Calculated properties

At the DFT (LDA) level, ZrScNi4Si4 (Cmmm) shows a volume of 13 Å³/atom. At the PET-MAD-S 1.6 (machine-learned potential) level, tetragonal Ca₂N₂Zn (I4/mmm) (biaxially strained by +1.6% in the (001) plane) shows a volume of 16 Å³/atom. Experiment gives unstrained Ca2N2Zn (I4/mmm) a volume of 16.26 Å³/atom (diffraction). At the MACE-MPA-0 (machine-learned potential) level, layered LiRhO2 (R-3m) shows a volume of 10 Å³/atom. At the DFT (LDA) level, cubic AgMo₃ (Pm3̄m) shows a volume of 15 Å³/atom. At the DFT (LDA) level, niggliite (PtSn) (external pressure of 6 GPa) shows a volume of 19 Å³/atom. Measurements on PtSn (P63/mmc) at ambient pressure find a volume of 19.91 Å³/atom (diffraction). According to DFT (LDA), hexagonal Na₃Sb (P6₃/mmc) (biaxially strained by -2% in the (0001) plane) has a volume of 26 Å³/atom. Experiment gives unstrained Na3Sb (P63/mmc) a volume of 29.48 Å³/atom (diffraction). According to DFT-PBE, rock-salt FLi has a volume of 8 Å³/atom. Experiment gives it a volume of 8.17 Å³/atom (diffraction). At the DFT (r2SCAN) level, cubic Ga₆Y (Pm3̄m) shows a volume of 28 Å³/atom. Measurements on Ga6Y (P4/nbm) find a volume of 19.07 Å³/atom (diffraction).